Computed values

MnCuZn₂ [P4/mmm, No. 123] was studied in GGA-PBEsol, where its calculated energy band gap equals 0.0 eV.

ordered In₀.₂Ga₀.₄Al₀.₄P [Cm, No. 8] was studied in GFN1-xTB (tight binding), where its atomic volume equals 23 A^3/atom.

Within SevenNet-l3i5 (machine-learned potential), ordered CdHf₀.₅Ti₀.₅O₃ [R3, No. 146] is found to have an E_f of -2.4 eV per atom.

Within GGA-PBEsol, ThNi₂B₂C [Fmmm, No. 69] is found to have a calculated energy band gap of 0.0 eV. In experiments on ThNi2B2C (I4/mmm), the band gap is 0 eV (a metal, no gap).

The (001) surface of Co₂Pd [Immm, No. 71] (d_slab = 11.9 Å) was studied in GGA-PBEsol, where its work function equals 4.4 eV.

Within GGA-PBEsol, the (112̄0) surface of Ga₂AlNP₂ [P3m1, No. 156] (d_slab = 7.3 Å) is found to have an E_vac − E_VBM of 5.5 eV.

Within PBEsol+D3, the (100) surface of ordered GaP₀.₅As₀.₅ [P4̄m2, No. 115] (d_slab = 9.8 Å) is found to have an electron affinity χ of 4.2 eV.

A neutral O-site vacancy (V(O)) (next to 1 Al and 1 Ta) in barium aluminum tantalate [P4/mmm, No. 123] (40-atom supercell) was studied in HSE (remark: doubtful: the moment doesn't fit the electron count, so bands are partly filled on this k-mesh), where its calculated width of the largest electronic gap close to E_F equals 2.022 eV, its calculated E_gap (HOMO-LUMO) equals 0.000 eV, its total spin moment m_s of the cell equals 1.5 μB and its largest atomic spin magnetic moment equals 0.103 μB.

Within GGA-PBE, ZrTiN₂O [Cc, No. 9] is found to have a unit-cell edge length a of 9.089 Å, a b-axis length of 5.415 Å, a unit cell dimension c of 5.755 Å, a calculated density of 5.158 g cm⁻³, an average nearest-neighbour interatomic distance of 1.966 Å and an interaxial angle β in the conventional cell of 123.6 °.

Within SevenNet-0 (machine-learned potential), PtNiSi₂ [Pmn2₁, No. 31] is found to have an atomic volume of 14 A^3/atom.

A free-standing 2D crystal of aluminium oxyfluoride [Pmmn, No. 59] (3 layers thick) was studied in PBEsol+D3(BJ), where its E_vac − E_VBM equals 8.0 eV.

The (112̄0) surface of InGaS₃ [R3c, No. 161] (d_slab = 12.7 Å) was studied in r²SCAN (remark: doubtful: the cells may differ in a second way, such as a distortion that only some of them made, so their differences needn't come from the stated change), where its electron affinity χ equals 5.1 eV.

Within LDA (VWN), a free-standing 2D crystal of 1T-titanium diselenide (1 layer thick) is found to have a density of states within about 0.2 eV of the Fermi energy of 0.317 states/eV per atom.

Within PET-MAD-S 1.6 (machine-learned potential), B substituting for C (site 4 of 6) in WSi2C3 [P3m1] (1 in 24) is found to have a substitution energy of 2.0 eV.

In₂Fe₂CSe [P4mm, No. 99] was studied in GGA-PBEsol, where its density of states within about 0.4 eV of the Fermi energy equals 0.582 states/eV per atom.

Within r²SCAN, the (112̄0) surface of In₃P₂As [P3m1, No. 156] (d_slab = 8.4 Å) is found to have a calculated lowest direct band-gap energy E_dir of 1.458 eV.